Simulation summary

CaPd3Au2 intermetallic (P6/mmm)
functional: MS-B86bl
volume: 19 Å³ per atom

MoSi2-type AlAu2, (001) plane strained biaxially by +1%
functional: PBEsol+SOC
density of states within about 0.2 eV of the Fermi level: 0.255 states/eV per atom
mean Fermi velocity: 10.83 10⁵ m/s
energy relative to the unstrained cell: 1.427 meV/atom
mean in-plane stress, positive in tension: 1.491 GPa

In2S (indium sulfide) (R-3m)
functional: LDA
density of states within about 0.2 eV of the Fermi level: 0.330 states/eV per atom

PtBr2 (platinum bromide) (P2_1/c)
functional: r²SCAN
mean electronic relative permittivity: 5.872
long-wavelength refractive index (mean over directions): 2.423

wurtzite BP, under uniaxial strain of +3% in the [11-20] direction, other dimensions fixed
functional: PET-OMat-S+D3(BJ) (machine-learned potential)
energy relative to the unstrained cell: 12.01 meV/atom
uniaxial stress, positive in tension: 10.88 GPa

CMgN2 (R-3m)
functional: MS1
volume: 11 Å³ per atom

ordered Cd0.8Hg0.2Se0.4Te0.6 (R3m)
functional: PET-MAD-S 1.6+D3(BJ) (machine-learned potential)
elastic constant C44: 11.60 GPa
Poisson's ratio (Hill average): 0.362
longitudinal speed of sound in a polycrystal: 3.144 km/s
transverse speed of sound in a polycrystal: 1.462 km/s
elastic Debye temperature: 154.2 K

cubic perovskite KO3Ta
functional: HSE
calculated smallest direct gap: 4.160 eV
observed: smallest direct gap = 4.15 eV (295 K, spectroscopic ellipsometry)

monoclinic Cu2GeS3, (010) plane strained biaxially by +1%
functional: HSE
volume: 19 Å³ per atom

Cu5SnSi (P4/mmm)
functional: r²SCAN
energy of formation: 0.0 eV per atom

WMoRh2 (Pmmm)
functional: PET-OMat-S (machine-learned potential)
lowest optical phonon at the zone centre (negative if imaginary): 106.8 cm⁻¹

La3SnN (lanthanum tin nitride) (Pm-3m)
functional: SevenNet-l3i5 (machine-learned potential)
volume: 27 Å³ per atom

ordered SnSSe0.5Te0.5 (P3m1)
functional: HSE
density of states within about 0.2 eV of the Fermi level: 0.158 states/eV per atom

Ba2MgS2Br2 (I4/mmm), +2% biaxial strain in the (100) plane, other dimensions held
functional: r²SCAN
mean distance to the nearest neighbour: 2.858 Å
shortest distance from Mg to its first shell of neighbours: 2.483 Å
longest distance from Mg to its first shell of neighbours: 2.533 Å

Rb2InBiI6 (R3), at 3 GPa
functional: HSE
calculated band gap: 1.3 eV

CaPdCu2 intermetallic (R3m)
functional: GGA-PBEsol
volume: 18 Å³ per atom